DFT results

Al4Pt3Co (R3, rhombohedral), at 1.5 GPa; hybrid DFT (HSE06); cell volume per atom 13.8 Å³/atom
La2W4PbSiGe2C2 (I4mm); DFT (r2SCAN); cell volume per atom 17.6 Å³/atom
Rb2NaLi3H6 (C2); WC (remark: doubtful: it includes the strain energy of another functional's geometry); formation energy referenced to the Immm phases of RbNa2H3 and RbLi2H3 12.38 meV atom⁻¹
Ga2TeSe (P-6m2); DD-r2SCANH+SOC; calculated E_g^dir 1.146 eV [expt.: GaTe0.5Se0.5 (alloy, monoclinic, C2/m): band gap 1.8 eV (nanostructure, photoluminescence)]
Mn2Sr2OTe2F2 (I4/mmm, tetragonal); sX-LDA; net magnetization 0.00 μ_B/atom
CoAuAg2O4 (Pm, monoclinic); DFT (LDA); net magnetization 0.00 μ_B/atom
Al2GaBP4 (Amm2, orthorhombic); DFT-PBEsol; cell volume per atom 18.0 Å³/atom
GaInNAs (R3m, rhombohedral), -2% biaxial strain parallel to (0001); DFT (LDA); cell volume per atom 18.1 Å³/atom
Ba4AsCl5 (Immm, orthorhombic); N12 (remark: doubtful: it includes the strain energy of another functional's geometry); E_f -2.12 eV atom⁻¹
ordered Mg0.4Zn0.2Cd0.4O (Imm2, orthorhombic); TM; E_f -1.75 eV atom⁻¹
HfNbCAl (P63mc); DFT (r2SCAN); E_f -0.72 eV atom⁻¹
Ga2AgPt2 (P-3m1, trigonal), at the lattice parameters of Pt2ZnGa2; DFT (r2SCAN); frequency of the lowest Γ-point optical mode (negative values denote imaginary frequencies) 83.34 cm-1
HgHf2Ti (P4/mmm); DFT-PBEsol; average Fermi velocity 2.804 10⁵ m/s; Voigt–Reuss–Hill shear modulus 44.70 GPa; VRH Young's modulus 119.2 GPa; c11 187.7 GPa; c12 57.22 GPa; c13 110.0 GPa
2H-TaS2; rVV10; mean density of states in a window of roughly ±0.2 eV centred on E_F 0.828 states/eV per atom
AgIF6 (Fm-3m, cubic); DFT (r2SCAN); a-axis lattice constant 8.806 Å; density 3.392 g/cc; average nearest-neighbor distance 2.052 Å
BaNa2P2 (I4/mmm, tetragonal); revTPSS (remark: doubtful: the gap is so narrow that the bands may be crossed or inverted); calculated E_g^dir 0.356 eV
CuCd4 (I4/mmm, tetragonal), at the lattice parameters of Au4Cu; PET-OMat-S (machine-learned potential) (remark: without LO-TO splitting); ω_max(Γ) 209 cm-1
InSc3O6 (P-3m1, trigonal); hybrid DFT (HSE06); calculated electronic band gap 4.34 eV
ordered Hf0.75Ti0.25O2 (P-43m, cubic); DFT (r2SCAN); cell volume per atom 10.7 Å³/atom
Au4O3 (I41/amd, tetragonal); hybrid DFT (HSE06); E_f 0.27 eV atom⁻¹
BiSrNa2F (P4/mmm, tetragonal); DFT-PBEsol; bulk modulus K 34 GPa
CuAuLi2Te2 (P-6m2, hexagonal); hybrid DFT (HSE06) (remark: doubtful: it includes the strain energy of another functional's geometry); E_f -0.56 eV atom⁻¹
δ-SnAu, +3% [1-100] uniaxial strain; SevenNet-l3i5 (machine-learned potential) (remark: without LO-TO splitting); ω_max(Γ) 109 cm-1
ordered Mg0.5Cd0.25Hg0.25Te (P3m1, trigonal), +2% biaxial strain parallel to (0001); SevenNet-l3i5+D3(BJ) (machine-learned potential); frequency of the lowest Γ-point optical mode (negative values denote imaginary frequencies) 19.04 cm-1